Computed values

| Formula | Symmetry | System | Functional | Remark | Result | observed |
|---|---|---|---|---|---|---|
| (100) tetragonal Co1 Hf1 Ni1 Si2 surface | No. 119 | 5.5 Å slab | PBEsol | doubtful: the cell's symmetry or starting geometry may have kept it from a lower structure | workfunction 4.7 eV | - |
| trigonal Ge1 Se2 | No. 164 | 2D form, N = 4 layers | PBE+D3(BJ) | - | workfunction 5.5 eV | - |
| tetragonal Ge2 Hf1 O8 Sn1 | No. 82 | neutral H in an interstitial position (H_i), pure-element reservoirs, 24-atom supercell | r²SCAN | doubtful: it includes the strain energy of another functional's geometry | formation enthalpy 1.7 eV | - |
| stannite Cu2CdSnS4 | - | P incorporated on the S sublattice (PS), 1 out of 16 | r²SCAN | - | theoretical width of the largest electronic gap close to EF 0.301 eV; theoretical highest occupied to lowest unoccupied eigenvalue gap 0.000 eV | undoped Cu2CdSnS4 (I-42m): band gap 1.38 eV |
| cubic K1 Pb2 | No. 227 | - | PBEsol | doubtful: the k-mesh, or the interpolation on it, may be too coarse | electronic DOS in a window of about ±0.4 eV centered on the Fermi energy 0.387 states/eV per atom | - |
| Hf6 S1 Se10 Te1 | - | 2D form | PBEsol | doubtful: it includes the strain energy of another functional's geometry | mixing energy relative to isostructural Hf3Se5Te and Hf3Se5S sheets -0.295 meV atom⁻¹ | - |
| orthorhombic B4 Mo1 | No. 71 | - | PBEsol | - | a 2.941 Å; cell parameter along the b axis 4.950 Å; length of lattice vector c 5.756 Å | - |
| (10-10) trigonal Al5 In1 N6 surface | No. 157 | 9.6 Å slab | PBE | - | electron affinity 3.7 eV | - |